{"compound": "trigonal ordered ZnS₀.₅Te₀.₅", "space_group": "P3m1, trigonal", "system": "at p = 2 GPa", "lab value": "ZnS0.5Te0.5 (alloy) at ambient pressure: band gap = 2.36 eV", "method": "r2SCAN", "calculated band gap Eg [eV]": 0.80}
{"compound": "cubic Sr₃NAs", "space_group": "Pm3̄m, cubic", "method": "WC", "calculated band gap Eg [eV]": 0.36}
{"compound": "Mg3Sb2", "space_group": "P-3m1", "system": "at 1 GPa", "lab value": "Mg3Sb2 (P-3m1) at ambient pressure: band gap = 0.8 eV", "method": "PBEsol", "remark": "doubtful: the gap is so narrow that the bands may be crossed or inverted", "calculated band gap Eg [eV]": 0.09}
{"compound": "rhombohedral ordered Ga₀.₅Al₀.₅N", "space_group": "R3̄m, rhombohedral", "method": "PBEsol", "calculated band gap Eg [eV]": 2.28}
{"compound": "MgAl2Se4", "space_group": "Fd-3m", "method": "PBE0@PBE", "calculated band gap Eg [eV]": 3.24}
{"compound": "tetragonal GaAl₂PAs₂", "space_group": "I4̄m2, tetragonal", "method": "r2SCAN", "calculated band gap Eg [eV]": 1.77}
{"compound": "trigonal BaAlGeH", "space_group": "P3m1, trigonal", "method": "HSE06", "calculated band gap Eg [eV]": 1.18}
{"compound": "trigonal Y₂AlN₃", "space_group": "P3̄m1, trigonal", "method": "PBE", "calculated band gap Eg [eV]": 0.46}
{"compound": "wurtzite zinc oxide", "system": "under uniaxial strain of -1% in the [0001] direction", "lab value": "unstrained ZnO (adamantine, P63mc): band gap = 3.3 eV (300 K)", "method": "GW (G₀W₀@PBE)", "calculated band gap Eg [eV]": 1.87}
{"compound": "tetragonal WGeC₂", "space_group": "P4̄m2, tetragonal", "method": "r2SCAN", "calculated band gap Eg [eV]": 0.00}
{"compound": "AuCu3-type LaPd₃", "system": "(001) plane strained biaxially by -2.4%", "lab value": "unstrained LaPd3 (Pm-3m): band gap = 0 eV (a metal, no gap)", "method": "PBEsol", "calculated band gap Eg [eV]": 0.00}
{"compound": "fluorite calcium fluoride", "lab value": "band gap = 12.6 eV", "method": "PBEsol", "calculated band gap Eg [eV]": 7.20}
{"compound": "Li2SiO3", "space_group": "Cmc21", "method": "HSE06", "calculated band gap Eg [eV]": 7.09}
{"compound": "cubic ordered K₀.₇₅Li₀.₂₅Br", "space_group": "Pm3̄m, cubic", "method": "PBE+D3", "calculated band gap Eg [eV]": 4.09}
{"compound": "cubic barium zinc tungstate (Ba₂ZnWO₆)", "space_group": "Fm3̄m, cubic", "method": "LDA", "calculated band gap Eg [eV]": 2.93}
{"compound": "cubic CoCuAl₂", "space_group": "Fm3̄m, cubic", "method": "PBE", "calculated band gap Eg [eV]": 0.00}
{"compound": "rocksalt calcium sulfide", "space_group": "Fm3̄m, cubic", "system": "under uniaxial strain of -2% in the [001] direction", "lab value": "unstrained CaS (Fm-3m): band gap = 4.41 eV", "method": "PBE0@PBE", "calculated band gap Eg [eV]": 4.12}
{"compound": "KH", "space_group": "Fm-3m", "method": "HSE06@PBE", "calculated band gap Eg [eV]": 4.51}
{"compound": "SrCd2As2", "space_group": "P-3m1", "method": "HSE06@PBE", "calculated band gap Eg [eV]": 0.91}
{"compound": "wurtzite aluminum nitride", "space_group": "P6₃mc, hexagonal", "system": "-2.25% biaxial strain in (0001), no Poisson relaxation", "lab value": "unstrained AlN (wurtzite, P63mc): band gap = 6.28 eV (300 K)", "method": "LDA", "calculated band gap Eg [eV]": 4.95}
{"compound": "cubic aluminum phosphide", "system": "(001) plane strained biaxially by -0.5%", "lab value": "unstrained AlP (F-43m): band gap = 2.52 eV", "method": "PBE", "calculated band gap Eg [eV]": 1.56}
{"compound": "pyrite iron disulfide", "system": "at p = 15 GPa", "method": "HSE06", "calculated band gap Eg [eV]": 1.73}
{"compound": "KYS2", "space_group": "R-3m", "lab value": "KYS2 (R-3m): band gap = 4.01 eV (doped, band edge in photoluminescence excitation)", "method": "WC", "calculated band gap Eg [eV]": 2.18}
{"compound": "rock-salt NaBr", "space_group": "Fm-3m", "system": "-0.5% biaxial strain in the (110) plane", "lab value": "unstrained NaBr (NaCl structure, Fm-3m): band gap = 7.5 eV (approximate value)", "method": "HSE06", "calculated band gap Eg [eV]": 5.28}
{"compound": "tetragonal ordered Ta₀.₇₅Nb₀.₂₅C", "space_group": "P4/mmm, tetragonal", "method": "LDA+SOC", "calculated band gap Eg [eV]": 0.00}
{"compound": "tetragonal ordered Sn₀.₅Si₀.₅O₂", "space_group": "I4̄, tetragonal", "system": "fixed GeSiO₄ cell", "method": "r2SCAN", "calculated band gap Eg [eV]": 3.87}
{"compound": "purple plague (AuAl₂)", "system": "(110) plane strained biaxially by -0.8%", "lab value": "unstrained AuAl2 (Fm-3m): band gap = 0 eV (a metal, no gap)", "method": "PBE+SOC", "calculated band gap Eg [eV]": 0.00}
{"compound": "rhombohedral Y₂B", "space_group": "R3̄m, rhombohedral", "method": "PBE", "calculated band gap Eg [eV]": 0.00}
{"compound": "cubic boron arsenide", "lab value": "band gap = 1.82 eV (zincblende)", "method": "GW (G₀W₀@PBE)", "calculated band gap Eg [eV]": 1.73}
{"compound": "trigonal MgCd₂Te₃", "space_group": "P3m1, trigonal", "method": "PBEsol", "calculated band gap Eg [eV]": 1.04}
{"compound": "rocksalt strontium sulfide", "system": "(001) plane strained biaxially by +3.6%", "lab value": "unstrained SrS (rock salt, Fm-3m): band gap = 4.3 eV (indirect)", "method": "LDA", "calculated band gap Eg [eV]": 2.22}
{"compound": "tetragonal KCdP", "space_group": "P4/nmm, tetragonal", "method": "LDA", "calculated band gap Eg [eV]": 0.56}